Simulation summary

crystal, space group, system, experimental value, method, remark, result
TeSe2, "C2, No. 5", -, -, PBEsol+D3(BJ), doubtful: it relaxed to a cell whose proportions differ from the given one's by over 8%, volume 24.4 Å³ per atom
Y2TaNbO8 (yttrium tantalum niobium oxide), "C2, No. 5", -, -, DFT-PBE, -, mean distance from Y to its 8 nearest neighbours 2.376 Å
Sr2TiSnO6 (strontium titanium tin oxide), "P4/mmm, No. 123", -, -, SevenNet-0+D3(BJ) (machine-learned potential), -, volume 12.8 Å³ per atom
elemental ruthenium (Ru), -, "(10-10)-oriented surface, 4.7-Å-thick slab", -, DFT-PBEsol, -, density of states within about 0.2 eV of the Fermi level 1.435 states/eV per atom
InGaN2 (indium gallium nitride), "P3m1, No. 156", -, -, PET-OMat-S (machine-learned potential), -, energy of formation -0.17 eV per atom
PbSb2O6-type strontium metaantimonate, -, "neutral Li at an interstitial site, 27-atom cell, chemical potentials of the pure elements", -, MACE-MPA-0 (machine-learned potential), -, defect formation energy -1.44 eV
MgZnGe2O6, R3, "neutral O vacancy (4-fold site), 40-atom cell, from the pure elements", -, MACE-MPA-0 (machine-learned potential), -, defect formation energy 4.80 eV
silver subfluoride (Ag2F), "P-3m1, No. 164", -, "formation enthalpy -211 kJ/mol, or -0.729 eV/atom (298.15 K)", r2SCAN+D3(BJ), doubtful: it includes the strain energy of another functional's geometry, energy of formation -0.84 eV per atom
TiSiO4, Cmmm, "(100) surface, 15.7 Å film", -, DFT-PBEsol, doubtful: it includes the strain energy of another functional's geometry, surface energy 0.85 J/m²
In3GaP4 (indium gallium phosphide), "Amm2, No. 38", "As incorporated on the P sublattice (next to 2 Ga and 2 In), +2.25% (001) epitaxial strain, dopant fraction 1/16", "In0.75Ga0.25P (P63mc): band gap 1.6 eV (nanostructure, 10 K, photoluminescence assigned to band-to-band emission)", HSE06@PBE, -, computed widest gap near the Fermi level 1.074 eV; computed gap between filled and empty levels 1.074 eV
BaTe2S, "P-42_1m, No. 113", -, -, DFT-PBE, -, highest zone-centre vibration of the computed cell 284.7 cm⁻¹
gallium monoarsenide (GaAs), -, "(110)-oriented surface, 4.0-Å-thick slab", "electron affinity 4.07 eV (single crystal, (110) face, photoelectric threshold minus gap)", SCAN, -, electron affinity 3.67 eV